DFT results

DFT-PBE gives Hf2Zr3MoN6 (space group Cm, No. 8) a shortest Hf–X distance (X in the first shell) of 2.240 Å and a longest Hf–X distance (X = first-shell neighbor) of 2.299 Å.
DFT-r2SCAN predicts that Sr2GaMnO5F (space group Pmmm, No. 47) (remark: not the ground state) has a maximum atom-resolved spin moment of 2.760 μ_B.
PET-MAD-S 1.6 (machine-learned potential) gives a 2D sheet of Hf2TiS6 (strained +1% along both in-plane axes) a strain energy of 1.940 meV/atom and a mean in-plane 2D stress (positive = tensile) of 0.822 N/m.
DFT-PBE gives HfS2 (space group P42/nmc, No. 137) a formation enthalpy of -1.30 eV/atom.
DFT-r2SCAN gives W3GeSi5 (space group Fmm2) (at 4 GPa) a longest Si–X distance (X = first-shell neighbor) of 2.650 Å and a relative change in volume ΔV/V_0 of -1.699 %.
DFT (LDA) gives lautite (CuAsS) (space group Pnma, No. 62) ((010)-plane biaxial strain: +1%) an electronic DOS in a window of about ±0.4 eV centered on the Fermi energy of 0.099 states/eV per atom, a strain energy of 1.605 meV/atom and an average of the two in-plane principal stresses (tension taken as positive) of 1.474 GPa.
RPBE predicts that a 2D sheet of Al3P2N has a theoretical E_g of 1.82 eV.
vdW-DF2 gives Mg2SSe (space group P-4m2, No. 115) (uniaxial strain ε = -1% along [110]) a volume per atom of 26.1 A^3/atom.
DFT-PBE gives NaAg3Li4S4 (space group P-43m, No. 215) ((001)-plane biaxial strain: +1%) a density of 3.714 g cm⁻³, a mean NN distance of 2.620 Å, a shortest Li–X distance (X in the first shell) of 2.595 Å, a longest Li–X distance (X = first-shell neighbor) of 2.646 Å and a strain perpendicular to the (001) plane of -0.897 %.
r²SCAN+rVV10 predicts that PtSSe (space group P63mc, No. 186) (pressurized to 1 GPa) has an electronic DOS in a window of about ±0.2 eV centered on the Fermi energy of 0.563 states/eV per atom.
DFT-HSE06 predicts that a 2D sheet of SnSe2 has a theoretical E_g of 1.48 eV.
DFT-PBEsol predicts that Sn2SSe (space group R-3m, No. 166) has a volume per atom of 25.0 A^3/atom.
DFT-PBE predicts that α-MnS (space group Fm-3m, No. 225) (remark: not the ground state; doubtful) has a volume per atom of 16.9 A^3/atom. Experiment gives MnS (Fm-3m) a volume of 17.82 Å³/atom (diffraction).
DFT-PBE predicts that Ti4MnBi2 (space group I4/mcm, No. 140) has a lattice constant a of 10.54 Å and a cell length c of 5.030 Å. In experiments on Ti4MnBi2 (I4/mcm), a = 10.495, c = 4.986 Å (tetragonal V4SiSb2-type, 300 K, powder X-ray diffraction).
rSCAN predicts that hexagonal-diamond Ge has a volume per atom of 22.8 A^3/atom. In the lab, Ge (Fd-3m) shows a volume of 22.63 Å³/atom (diffraction).
MACE-MPA-0 (machine-learned potential) gives BaCdSe2 (space group R-3m, No. 166) (pressurized to 6 GPa) a volume per atom of 26.8 A^3/atom.
PET-OMat-S (machine-learned potential) predicts that SnSi2Ge3 (space group P3m1) has a bulk elastic modulus of 59 GPa.
DFT-PBEsol predicts that Cd2SeTe (space group R3m, No. 160) ((0001)-plane biaxial strain: +1%) has a lattice constant a of 4.495 Å, a cell length c of 21.61 Å, a density of 5.683 g cm⁻³, a mean NN distance of 2.690 Å, a shortest Cd–X distance (X in the first shell) of 2.637 Å and a longest Cd–X distance (X = first-shell neighbor) of 2.813 Å.
RPBE+D3 gives Ga2S2Se (space group P-3m1) (at 1 GPa) an electronic DOS in a window of about ±0.2 eV centered on the Fermi energy of 0.408 states/eV per atom.
B3LYP gives 2H-GaSb a theoretical E_g of 0.95 eV. When GaSb (P63mc) is measured, the band gap is 0.84 eV (nanostructure, monochromated valence EELS onset).
DFT-PBE predicts that RbCaBr2I (space group Pmma, No. 51) (uniaxial [001] strain of +2.4%, laterally clamped) has a mean NN distance of 3.097 Å, a shortest Rb–X distance (X in the first shell) of 3.697 Å and a longest Rb–X distance (X = first-shell neighbor) of 4.319 Å.
DFT-PBEsol gives ZrN (space group Fm-3m, No. 225) (fixed TiN cell) an elastic stiffness constant C44 of 136.9 GPa, a Voigt-Reuss-Hill Poisson ratio ν_VRH of 0.324, a v_L (polycrystal) of 10.48 km/s, a polycrystalline transverse sound velocity of 5.343 km/s and an elastic-constant Debye temperature T_D of 847.5 K. Measurements on unstrained ZrN (B1, Fm-3m) find a Debye temperature of 515 K (calorimetric, computed per mole of metal atoms, not per mole of all atoms, low-temperature specific heat).
DFT (LDA) predicts that BiSbBr (space group Cm, No. 8) (fixed BiSbCl cell) (remark: doubtful: the gap is so narrow that the bands may be crossed or inverted) has a theoretical E_g of 0.03 eV.
PBE0@PBE predicts that Ga7AlP3As5 (space group Cm) (-0.8% biaxial strain in the (001) plane) has a theoretical E_g (direct) of 2.458 eV.